Computed values

Hf2ZrNbO8 (space group Pmm2), +1.6% (001) biaxial strain by PBEsol -> maximum first-shell Nb–neighbour separation r_max 2.049 Å, εzz (z normal to the (001) plane) -0.700 %
bismuth antimonate (space group P2_1/c), -4.5% equibiaxial strain in (001), other strain components zero by PBE+D3(BJ) -> conduction-band effective mass 0.43 m₀
fluorite-type CoSi2 (space group Fm-3m), +2% uniaxial strain along [111] by PBE -> frequency of the lowest Γ-point optical mode (negative values denote imaginary frequencies) 310.3 1/cm
sphalerite zinc monoselenide by PBE (remark: without LO-TO splitting) -> ω_max(Γ) 216 1/cm; vs observed: highest zone-centre phonon = 205 cm⁻¹ (zinc blende, powder, 300 K, Raman scattering)
Hf2Ti3N5 (space group C2/m), +2.25% uniaxial strain along [001] by rSCAN -> near-Fermi-level density of states (DOS, window half-width ≈ 0.2 eV) 0.383 states/eV per atom
CaF2-type nickel disilicide, +2.4% equibiaxial strain in (001), other strain components zero by GFN1-xTB (tight binding) -> E_strained − E_unstrained 10.01 meV atom⁻¹, mean in-plane normal stress in the tension-positive convention 4.030 GPa
Te (space group Pm-3m) by r2SCAN+D3(BJ) -> near-Fermi-level density of states (DOS, window half-width ≈ 0.4 eV) 0.537 states/eV per atom, total energy with respect to the P3121 structure 66.77 meV atom⁻¹
ordered Ga0.5Al0.5As (space group P3m1) by LDA -> calculated Eg 0.4 eV